First-principles data

orthorhombic SrPbO3 (space group Pnma), on the r2SCAN structure; DD-r2SCANH with spin-orbit coupling; theoretical minimum direct energy gap 1.78 eV [experiment: band gap 1.76 eV (optical)]
tetragonal thorium oxysulfide (space group P4/nmm); r2SCANh; theoretical minimum direct energy gap 2.13 eV [experiment: optical gap 2.22 eV (at an unstated temperature, by optical absorption, on a single crystal)]
wolframite-type iron tungstate, r2SCAN+U relaxed structure; HSE06 hybrid DFT; theoretical minimum direct energy gap 2.24 eV
spinel ZnSc2S4, r²SCAN-relaxed geometry; evGW0; theoretical minimum direct energy gap 2.31 eV [experiment: optical gap 2.1 eV (spinel, optical absorption)]
pyrite FeS2 (space group Pa-3); rVV10; theoretical minimum direct energy gap 0.53 eV
orthorhombic CsCuZrS3 (space group Cmcm), r²SCAN-relaxed geometry; LC-ωPBE; theoretical minimum direct energy gap 6.13 eV [experiment: band gap 1.42 eV (diffuse reflectance)]
monoclinic zinc phosphorus trisulfide (space group C2/m); r2SCAN0; theoretical minimum direct energy gap 4.62 eV
CuSe3Br (space group Pmna); optB88-vdW; theoretical minimum direct energy gap 0.91 eV
orthorhombic PbVO2(SeO3)F (space group Pbca); DFT (PBEsol); theoretical minimum direct energy gap 2.70 eV
orthorhombic CaPtO3 (space group Cmcm); r2SCAN+rVV10, corrected for spin-orbit coupling; theoretical minimum direct energy gap 1.79 eV
layered perovskite distrontium ruthenate; PBE0; theoretical minimum direct energy gap 2.32 eV
triclinic Tl4Ta2S11 (space group P-1), after r2SCAN+rVV10 structural relaxation; G₀W₀@r2SCAN, plus r2SCAN's shift by spin-orbit coupling; theoretical minimum direct energy gap 2.45 eV
hexagonal BaV6O11 (space group P63/mmc); r2SCAN0; theoretical minimum direct energy gap 2.93 eV
chernovite-(Y) (yttrium arsenate), r²SCAN-relaxed geometry; QSGW; theoretical minimum direct energy gap 8.56 eV
trigonal magnesium bromide (space group P-3m1); r2SCANh; theoretical minimum direct energy gap 5.90 eV [experiment: band gap 8.2 eV]
TlGaTe2 (space group I4/mcm); vdW-DF2; theoretical minimum direct energy gap 0.75 eV